| crystal | symmetry | system | theory | result | expt. |
|---|---|---|---|---|---|
| Zr2Te | Pnma | - | r2SCAN | net magnetic moment 0.00 μB per atom | - |
| Ta<sub>2</sub>WMo<sub>3</sub>N<sub>2</sub> | P4mm, tetragonal | spin-orbit: if heavy | the Boltzmann equation for a metal (r²SCAN, scaled by Ziman's formula, with PBEsol's spin-orbit correction) | phonon-limited resistivity at 77 K by Ziman's formula in r2SCAN, with any correction for spin-orbit coupling 2.04 μΩ cm | - |
| Sr<sub>2</sub>Mg<sub>2</sub>As<sub>3</sub> | C2/m, monoclinic | - | r²SCAN+rVV10 | density 4.14 g/cm³; energy above competing phases 26 meV/atom; cohesive energy 3.56 eV/atom | - |
| Ba<sub>5</sub>Nb<sub>2</sub>O<sub>9</sub> | I4/mmm, tetragonal | - | r2SCAN | density 6.27 g/cm³; energy above competing phases 11 meV/atom; states at Fermi level 0.25 per eV per atom | - |
| PdAl<sub>3</sub>O<sub>6</sub>H<sub>2</sub>(10-12) surface | P-3m1, trigonal | - | r2SCAN | work function 4.86 eV | - |
| Co3InSnS2 | R-3m | - | r2SCAN | calculated band gap 0.26 eV | - |
| Gd<sub>2</sub>FeOsB<sub>4</sub>(10-1) surface | P2<sub>1</sub>/m, monoclinic | - | r2SCAN | work function 2.74 eV | - |
| GeO2 | Pa-3 | carriers: electrons | full matrix elements in PBEsol, on HSE06's bands | electron mobility from full matrix elements 630 cm²/(V s) | - |
| Pb<sub>2</sub>AsS | R-3m, rhombohedral | - | r²SCAN+rVV10 | density 8.36 g/cm³; energy above competing phases 121 meV/atom; cohesive energy 3.34 eV/atom; states at Fermi level 0.69 per eV per atom | - |
| K2NiF4-type Ba2RuO4 | I4/mmm | - | r²SCAN+DMFT at 600 K, paramagnetic, with an assumed rate for phonons | resistivity at 600 K by DMFT 292 μΩ cm | - |
| Cd<sub>2</sub>Te<sub>3</sub>I<sub>2</sub>Br<sub>2</sub> | P-3m1, trigonal | gap: own, wavelength: 193, period: 100, width: 30, height: 150 | r²SCAN+D4, with independent particles | film's refractive index n at 193 nm 1.83; film's extinction coefficient k at 193 nm 1.37 | - |
| disilicon carbide | P4<sub>3</sub>2<sub>1</sub>2, tetragonal | - | r²SCANh | formation energy 0.27 eV per atom | - |
| Na<sub>4</sub>WO<sub>5</sub> | P-1, triclinic | - | r²SCAN+U | net magnetic moment 0.00 μB per atom | - |
| Sc<sub>2</sub>Cu<sub>3</sub>Al<sub>5</sub> | Cmc2<sub>1</sub>, orthorhombic | - | PBEsol | net magnetic moment 0.00 μB per atom | - |
| Mo<sub>5</sub>Si<sub>2</sub>N<sub>4</sub>Te<sub>6</sub>S<sub>2</sub> | P3, trigonal | - | HSE06 | calculated least direct gap 1.68 eV; calculated band gap with spin-orbit coupling 1.33 eV; density 5.98 g/cm³; energy above competing phases 43 meV/atom | - |
| MgHgO<sub>2</sub> | R-3m, rhombohedral | - | r2SCAN | calculated Kane energy of the transition across the least direct gap 0.03 eV | - |
| CoZn<sub>3</sub> | P6<sub>3</sub>/mmc, hexagonal | double counting: fixed, bands: r2scan, kelvin: 600 | r²SCAN+DMFT at 600 K with a fixed double counting | resistivity's change with a tenth of the assumed scattering rate 84 % | - |
| Na<sub>2</sub>Cr<sub>3</sub>Hf<sub>4</sub>Si<sub>3</sub>O<sub>24</sub> | P1, triclinic | - | r2SCAN | volume 15.7 Å³ per atom | - |
| SbBr4 | P-43m | (211) surface | r²SCAN+rVV10 | surface energy 0.08 J/m² | - |
| PbTh<sub>7</sub>O<sub>16</sub>(100) surface | Fm-3m, cubic | - | r2SCAN | surface energy 2.19 J/m² | - |
| delafossite cuprous ferrite | R-3m, rhombohedral | - | HSE06 | frequency of the strongest infrared line in HSE06 326 cm⁻¹; strength of the strongest infrared line in HSE06 2027 km/mol per formula unit; strength per volume of all the infrared lines in HSE06 58.95 km/mol per Å³; share of the strongest infrared line in the strength of all, in HSE06 75 %; highest vibration at Γ, without the longitudinal shift, in HSE06 697 cm⁻¹ | highest zone-centre phonon = 692 cm⁻¹ (delafossite 3R rhombohedral, single crystal, 300 K, polarized micro-Raman) |
| BiIr3S6 | P-31c | temperature: 300 | Boltzmann equation in PET-MAD, on a structure that the potential relaxed and DFT didn't | share of the heat-carrying phonons' scattering that is by four-phonon collisions at 300 K by the Boltzmann equation in a learned potential 6.3 %; free path beyond which half of the heat is carried at 300 K by the Boltzmann equation in a learned potential 23.9 nm; lattice thermal conductivity along a at 300 K by the Boltzmann equation in a learned potential 7.04 W/(m K); lattice thermal conductivity along b at 300 K by the Boltzmann equation in a learned potential 7.04 W/(m K); lattice thermal conductivity along c at 300 K by the Boltzmann equation in a learned potential 1.66 W/(m K) | - |
| half-Heusler TiPdSb | - | - | r²SCAN, from the Fermi surface | mean plasma frequency 1.26 eV | - |
| HfBeBC | P-3m1, trigonal | - | r2SCAN | resistivity at 300 K 27.2 μΩ cm | - |